Simulation summary

Q: What does HSE06@PBE give for the (010) surface of AlAs₂Ga₃P₂ in Cm (5.9 Å thick layer)?
A: The CBM depth below vacuum is 4.69 eV.

Task: estimate the DFT-PBE result for the (0001) surface of beta-N₄Sn₃ (8.6 Å thick layer).
Answer: CBM depth below vacuum 5.50 eV

Q: What does DFT-HSE06 give for a thin film exposing the (001) face of Al₂O₇Si₂ (about 9 Å thick, orientation given in the ordered crystal's axes, with gallium in place of the outermost aluminum)?
A: The CBM depth below vacuum is 2.18 eV.

Q: What does HSE06@PBE give for the (110) surface of chalcopyrite MgP₂Sn (8.4 Å thick layer)?
A: The CBM depth below vacuum is 4.10 eV.

Task: estimate the HSEsol result for the (112̄0) surface of AsGaInP in P3m1 (6.1 Å thick layer).
Answer: CBM depth below vacuum 4.25 eV

Task: estimate the DFT-PBE result for the (100) surface of InAl4Sb5 in Imm2 (6.7 Å film).
Answer: CBM depth below vacuum 4.71 eV

Task: estimate the DFT-PBEsol result for the (112̄0) surface of rhombohedral GeSe (9.8 Å thick layer).
Answer: CBM depth below vacuum 4.25 eV
In experiments on GeSe (Pnma), the electron affinity is 4.27 eV (ionisation energy less the band gap).

Q: What does DFT-r2SCAN give for an ultrathin sheet of GeS₂ in P4₂/nmc (layer number N = 1)?
A: The CBM depth below vacuum is 4.01 eV.